Comparing methods with experiment: volume

pyrite-type RhTe2
- measured: 22.27 Å³/atom (diffraction)
- calculated, GGA-PBE: 23.18 Å³/atom
- calculated, GGA-PBEsol: 22.14 Å³/atom
- calculated, r²SCAN: 22.88 Å³/atom
- calculated, MACE-MPA-0 (machine-learned potential): 23.09 Å³/atom
- calculated, r²SCAN+rVV10: 22.57 Å³/atom

C16H15NOS (P1)
- measured: 9.47 Å³/atom (90 K, diffraction)
- calculated, r²SCAN+rVV10: 9.07 Å³/atom

BaCaGa4O8 (Imm2)
- measured: 14.01 Å³/atom (293 K, diffraction)
- calculated, GGA-PBE: 14.45 Å³/atom
- calculated, GGA-PBEsol: 13.81 Å³/atom
- calculated, HSEsol: 13.6 Å³/atom
- calculated, r²SCAN: 13.94 Å³/atom
- calculated, HSE: 14.04 Å³/atom

Ca2CdP2 (Cmc21)
- measured: 23.95 Å³/atom (296 K, diffraction)
- calculated, r²SCAN+rVV10: 23.42 Å³/atom
- calculated, r²SCAN: 23.75 Å³/atom
- calculated, GGA-PBE: 23.99 Å³/atom
- calculated, optB86b-vdW: 23.18 Å³/atom
- calculated, HSE: 23.86 Å³/atom

Yb-211 (BaYb2CuO5)
- measured: 13.28 Å³/atom (diffraction)
- calculated, r²SCAN: 13.24 Å³/atom
- calculated, PBE0: 13.27 Å³/atom
- calculated, DFT-LDA: 12.55 Å³/atom
- calculated, GGA-PBEsol: 13.03 Å³/atom
- calculated, GGA-PBE: 13.73 Å³/atom

garnet-type Ca3Ga2Ge3O12
- measured: 11.51 Å³/atom (300 K, diffraction)
- calculated, GGA-PBEsol: 11.49 Å³/atom
- calculated, r²SCAN: 11.5 Å³/atom
- calculated, r²SCANh: 11.41 Å³/atom

Cd4GeSe6 (Cc)
- measured: 26.27 Å³/atom (293 K, diffraction)
- calculated, r²SCAN: 27.13 Å³/atom
- calculated, r²SCAN+rVV10: 26.42 Å³/atom
- calculated, HSEsol: 26.13 Å³/atom

C8H7NS (P21)
- measured: 11.12 Å³/atom (150 K, diffraction)
- calculated, r²SCAN+rVV10: 10.49 Å³/atom

KLuS2 (R-3m)
- measured: 24.61 Å³/atom (301 K, diffraction)
- calculated, GGA-PBE: 25.11 Å³/atom
- calculated, revPBE+D3(BJ): 23.96 Å³/atom
- calculated, DFT-LDA: 22.95 Å³/atom
- calculated, PET-MAD-S 1.6 (machine-learned potential): 24.53 Å³/atom
- calculated, HSE: 24.96 Å³/atom

tetragonal MoO2
- measured: 11.02 Å³/atom (diffraction)
- calculated, GGA-PBE: 11.61 Å³/atom
- calculated, MACE-MPA-0 (machine-learned potential): 12.2 Å³/atom
- calculated, GGA-PBEsol: 11.23 Å³/atom
- calculated, HSE: 11.28 Å³/atom
- calculated, DFT-LDA: 10.46 Å³/atom

C14H12N2O8 (P-1)
- measured: 9.26 Å³/atom (180 K, diffraction)
- measured: 9.19 Å³/atom (150 K, diffraction)
- calculated, r²SCAN+rVV10: 8.75 Å³/atom

KFe2S3 (Cmcm)
- measured: 22.51 Å³/atom (diffraction)
- calculated, GGA-PBE: 22.68 Å³/atom
- calculated, r²SCAN+rVV10: 22.05 Å³/atom
- calculated, r²SCAN: 23.01 Å³/atom
- calculated, PET-OMat-S (machine-learned potential): 22.3 Å³/atom